Calculated properties

Crystal; Space group; Case; Theory; Remark; Result; measured
VMnTe4; #187; -; SevenNet-0 (machine-learned potential); doubtful: it includes the strain energy of another functional's geometry; formation energy from the elements -0.18 eV atom⁻¹; -
ordered In0.8Ga0.2P0.6As0.4; #160; +2.4% biaxial strain in the (0001) plane; PET-MAD-S 1.6 (machine-learned potential); -; "elastic strain energy 11.29 meV atom⁻¹; ⟨σ_∥⟩ (tension positive) 2.834 GPa"; -
MnCuRbS2; #119; +1% biaxial strain in the (100) plane, other dimensions held; PBEsol; -; "hole conductivity effective mass (directional harmonic mean) 1.083 mₑ; maximum spin magnetic moment on a single atom 3.631 μB; elastic strain energy 1.013 meV atom⁻¹; ⟨σ_∥⟩ (tension positive) 0.923 GPa"; -
ordered In0.6Ga0.2Al0.2P; #44; -; r²SCAN; -; "unit-cell edge length a 4.041 Å; cell length b 4.041 Å; lattice parameter c 28.71 Å; ρ 4.222 g/cc; nearest-neighbor distance averaged over all atoms 2.451 Å; shortest P–neighbor distance in the first coordination shell 2.393 Å"; -
CdI2-type stannic selenide; -; +2% uniaxial strain along [1-100], other dimensions held; rev-vdW-DF2; -; wavenumber of the lowest-lying optical phonon at the Brillouin zone centre (negative if imaginary) 118.4 cm-1; -
HfMg4SiO8; #216; -; r²SCAN; -; electron effective mass m* 0.40 mₑ; -
CuSbOS; R3m; at 4 GPa; PBE; -; static dielectric constant 22.7; -
Ge2As2Te5; P-3m1; +0.8% biaxial strain in the (0001) plane; rSCAN; doubtful: the gap is so narrow that the bands may be inverted; hole conductivity effective mass (directional harmonic mean) 0.103 mₑ; -
ordered In0.5Ga0.5Se; #187; -; PBE+D3(BJ); -; V/N 26.8 Å³ per atom; -
RbSr2AsI2; P-6m2; -; PBEsol; -; "unit-cell edge length a 4.518 Å; lattice parameter c 12.95 Å; ρ 4.275 g/cc; nearest-neighbor distance averaged over all atoms 3.319 Å"; -
Ba2Bi2Se5; P-3m1; -; r2SCAN+rVV10; -; electron effective mass m* 0.26 mₑ; -
ordered Ga0.5Al0.5N; #156; -0.8% biaxial strain in the (0001) plane; GLLB-SC; -; computed minimum direct band gap 4.221 eV; -
GaPO4 (gallium(III) phosphate); #82; -; r²SCAN; -; V/N 15.0 Å³ per atom; GaPO4 (P3121): volume 12.60 Å³/atom (173 K, diffraction)
orthorhombic potassium tetrathioantimonate; -; -1% biaxial strain in the (001) plane; PBE; -; computed E_g 2.17 eV; -
Co4Hf2Tb2Ge7; #139; -; PBE; -; V/N 16.1 Å³ per atom; -
GaSc2N3; #164; -; PBEsol; -; "Hill shear modulus 119.2 GPa; modulus of elasticity (Hill average) 302.3 GPa; elastic constant C11 424.2 GPa; elastic constant C12 132.1 GPa; elastic constant C13 102.2 GPa"; -
CdGe2SnO5; #156; -; optB88-vdW; -; V/N 14.9 Å³ per atom; -
MgSrS2; #166; +1% uniaxial strain along [11-20]; PBE; -; "lattice parameter c 19.51 Å; ρ 3.231 g/cc; nearest-neighbor distance averaged over all atoms 2.752 Å; shortest Mg–neighbor distance in the first coordination shell 2.685 Å; first-shell Mg bond distance (max.) 2.719 Å; mean transverse normal strain -0.274 %"; -
Ge3S2Se; #139; -; LDA; -; wavenumber of the lowest-lying optical phonon at the Brillouin zone centre (negative if imaginary) -110.5 cm-1; -
tetragonal lanthanum carbide; #139; -; LDA; -; V/N 16.1 Å³ per atom; volume 16.95 Å³/atom (diffraction)
Be (beryllium); #194; +1.6% biaxial strain in the (0001) plane; PBEsol; -; "electronic DOS in a window of about ±0.2 eV centered on the Fermi energy 0.070 states/eV per atom; ⟨σ_∥⟩ (tension positive) 5.154 GPa"; -
Cu2MnZrF8; I-4; -; PBE+U; -; maximum spin magnetic moment on a single atom 4.700 μB; -
W2NbZrN4; #25; -1% biaxial strain in the (001) plane; PET-OMat-S (machine-learned potential); -; V/N 10.7 Å³ per atom; -
NiPtCu2; #156; -; PBE; -; "ρ 12.22 g/cc; nearest-neighbor distance averaged over all atoms 2.564 Å; unit-cell edge length a 2.655 Å; lattice parameter c 8.474 Å; ⟨d⟩ from the Cu site to its 12 NNs 2.621 Å"; -
MoSTe; R3m; -; HSE06@PBE; -; computed minimum direct band gap 1.883 eV; -
antifluorite Mg2Sn; Fm-3m; at 8 GPa; PBEsol; -; computed E_g 0.00 eV; Mg2Sn (antifluorite, Fm-3m) at ambient pressure: band gap 0.21 eV (298 K)
CuAu-type BiNa; -; -; PET-OMat-S (machine-learned potential); -; V/N 29.2 Å³ per atom; -
ordered Cd0.5Zn0.5S; #156; +2% uniaxial strain along [0001]; PBEsol; -; wavenumber of the lowest-lying optical phonon at the Brillouin zone centre (negative if imaginary) 51.39 cm-1; -
PbSe (lead monoselenide); #221; -; rev-vdW-DF2; -; ΔE relative to the B1 phase 209.0 meV atom⁻¹; -
Hf3P2S3; #189; +2.4% uniaxial strain along [11-20]; SevenNet-l3i5 (machine-learned potential); -; V/N 19.5 Å³ per atom; -
rutile SnO2; P42/mnm; -; PBE; doubtful; wavenumber of the lowest-lying optical phonon at the Brillouin zone centre (negative if imaginary) 101.2 cm-1; -
WNbSi4; #65; -; r2SCAN+rVV10; doubtful: it includes the strain energy of another functional's geometry; formation energy from the elements -0.39 eV atom⁻¹; -